Q: What does r2SCAN0 give for Ga3In3P5As (Cm) (2 + 2 superlattice)?
A: The calculated electronic band gap is 2.44 eV.

Q: What does HSE06 give for an isolated sheet of GaInSTe (two layers, turned 180°, S over a hollow)?
A: The calculated electronic band gap is 1.68 eV.

Task: estimate the PBE+SOC result for L10 PdNi (1 + 1 superlattice).
Answer: calculated electronic band gap 0.00 eV

Task: estimate the revPBE+D3(BJ) result for an isolated sheet of Bi2SeTe2 (two layers, parallel, Te over Se).
Answer: calculated electronic band gap 0.62 eV

Task: estimate the PBEsol result for HCdOBr (P63mc).
Answer: calculated electronic band gap 1.55 eV

Q: What does r2SCAN give for Mo2SrBaO6 (P4/mmm)?
A: The calculated electronic band gap is 0.00 eV.

Q: What does PBEsol give for Sn2Ni7Si2 (P3m1) (2 + 2 superlattice)?
A: The calculated electronic band gap is 0.00 eV.

Q: What does PW91 give for a sheet of InS (two layers, turned 180°, S over a hollow)?
A: The calculated electronic band gap is 1.31 eV.

Task: estimate the PBE+D3(BJ) result for an isolated sheet of TiSeTe (two layers, turned 180°, Se over Te).
Answer: calculated electronic band gap 0.00 eV

Measurements on MgO (rock salt, Fm-3m) find a band gap of 7.83 eV.
Q: What does rSCAN give for wurtzite magnesium oxide?
A: The calculated electronic band gap is 4.08 eV.

Q: What does PBEsol give for Ti6AlInC2 (P4/mmm) (1 + 1 superlattice)?
A: The calculated electronic band gap is 0.00 eV.

Q: What does PBE+D3(BJ) give for SnZrS3Se (P3m1)?
A: The calculated electronic band gap is 0.44 eV.

Task: estimate the r2SCAN result for Ni2PtRuSi4 (Pm) (1 + 1 superlattice).
Answer: calculated electronic band gap 0.00 eV

Task: estimate the HSE06 result for Ti2ZrHfO8 (P21) (2 + 2 superlattice).
Answer: calculated electronic band gap 4.39 eV

Task: estimate the B3LYP result for Zn3CdSeSTe2 (P3m1) (1 + 1 superlattice).
Answer: calculated electronic band gap 1.01 eV

Task: estimate the optB88-vdW result for an isolated sheet of HfSeTe (two layers, parallel, Te over Se).
Answer: calculated electronic band gap 0.00 eV

Task: estimate the r2SCAN+D3(BJ) result for a sheet of GeSe2.
Answer: calculated electronic band gap 0.20 eV

Task: estimate the HSE03 result for an isolated sheet of Sb2SSeTe (two layers, parallel, Te over Se).
Answer: calculated electronic band gap 0.44 eV

Task: estimate the LDA result for a sheet of PbBr2 (two layers, parallel, Br over Pb).
Answer: calculated electronic band gap 2.49 eV

Q: What does HSE06@PBE give for MgCdSe2 (I-42d)?
A: The calculated electronic band gap is 2.44 eV.

Q: What does GW (G0W0 from PBE) give for GaScCu2O4 (P-3m1) (1 + 1 superlattice)?
A: The calculated electronic band gap is 2.23 eV.

Task: estimate the HSE06@PBE result for NaLiAs2Se4 (Cm) (1 + 1 superlattice).
Answer: calculated electronic band gap 0.90 eV

Task: estimate the HSEsol result for an isolated sheet of Zn2AsBr.
Answer: calculated electronic band gap 0.88 eV

Q: What does HSE06@PBE give for Al2Ga2As3Sb (C2)?
A: The calculated electronic band gap is 1.47 eV.

Task: estimate the PBEsol result for HfSi2C3 (P63mc).
Answer: calculated electronic band gap 0.89 eV

Task: estimate the HSE06@PBE result for GaAl2P2As (Imm2).
Answer: calculated electronic band gap 2.14 eV

Task: estimate the MS2 result for TaHfVC2 (R3m).
Answer: calculated electronic band gap 0.00 eV

Q: What does SCAN give for a sheet of ScGaS3?
A: The calculated electronic band gap is 1.49 eV.

Task: estimate the HSE03 result for LiBiTi2O6 (R3).
Answer: calculated electronic band gap 3.79 eV

When AlN (P63mc) is measured, the band gap is 6.1 eV.
Task: estimate the GLLB-SC result for layered hexagonal aluminum nitride.
Answer: calculated electronic band gap 5.18 eV

Q: What does HSE06+D3(BJ) give for an isolated sheet of GaInSSe?
A: The calculated electronic band gap is 2.80 eV.

Q: What does LDA give for FeCo2BSn (P4/mmm)?
A: The calculated electronic band gap is 0.00 eV.